YHfAu₂Ge₂ in P3̄m1 by MACE-MPA-0 (machine-learned potential) (remark: without LO-TO splitting) -> ω_max(Γ) 198 1/cm
Mg4SeTe3 in R3m, on the lattice of Mg4STe3 by PBEsol (remark: without LO-TO splitting) -> ω_max(Γ) 314 1/cm
Ba₂CdB₂O₆ in C2/m, +3% uniaxial strain along [010] by r2SCAN (remark: without LO-TO splitting) -> ω_max(Γ) 1223 1/cm
ZrS2 in P21/m by PBEsol (remark: without LO-TO splitting) -> ω_max(Γ) 346 1/cm [lab value: ZrS2 (P-3m1): highest zone-centre phonon = 335 cm⁻¹ (Raman at room temperature)]
MgCu₂GeTe₃Se in Cm by r2SCAN (remark: without LO-TO splitting) -> ω_max(Γ) 274 1/cm
NbMoN in P4/nmm, +2% biaxial strain in the (001) plane, other dimensions held by HSE06 (remark: without LO-TO splitting) -> ω_max(Γ) 592 1/cm
W₂B in I4/mcm, +4.5% uniaxial strain along [100], other dimensions held by r2SCAN (remark: without LO-TO splitting) -> ω_max(Γ) 555 1/cm
Ca₂CuO₃ in Immm, -3% uniaxial strain along [100] by PET-OMat-S (machine-learned potential) (remark: without LO-TO splitting) -> ω_max(Γ) 618 1/cm [lab value: unstrained Ca2CuO3 (Immm): highest zone-centre phonon = 670 cm⁻¹ (powder, FTIR transmission)]
Mg₃Hg₂ZnSe₆ in P3m1 by PET-MAD-S 1.6 (machine-learned potential) (remark: without LO-TO splitting) -> ω_max(Γ) 323 1/cm
Ta₂W₂Cu in I4/mmm by r2SCAN (remark: without LO-TO splitting) -> ω_max(Γ) 202 1/cm
NaSnGaF6 in P312 by PBEsol (remark: without LO-TO splitting) -> ω_max(Γ) 501 1/cm
V₂Ru₃In in P4/mmm by HSE06 (remark: without LO-TO splitting) -> ω_max(Γ) 347 1/cm
Nb₂C in P3̄m1, -3.6% uniaxial strain along [0001] by PBEsol (remark: without LO-TO splitting) -> ω_max(Γ) 643 1/cm
SrYScTe₄ in P2/m, +2.4% biaxial strain in the (001) plane, other dimensions held by PBEsol (remark: without LO-TO splitting) -> ω_max(Γ) 211 1/cm
Al₃As₂Sb in P3m1, at 4 GPa by r2SCAN (remark: without LO-TO splitting) -> ω_max(Γ) 404 1/cm
Co₂NiAl₃ in C2/m by r2SCAN (remark: without LO-TO splitting) -> ω_max(Γ) 416 1/cm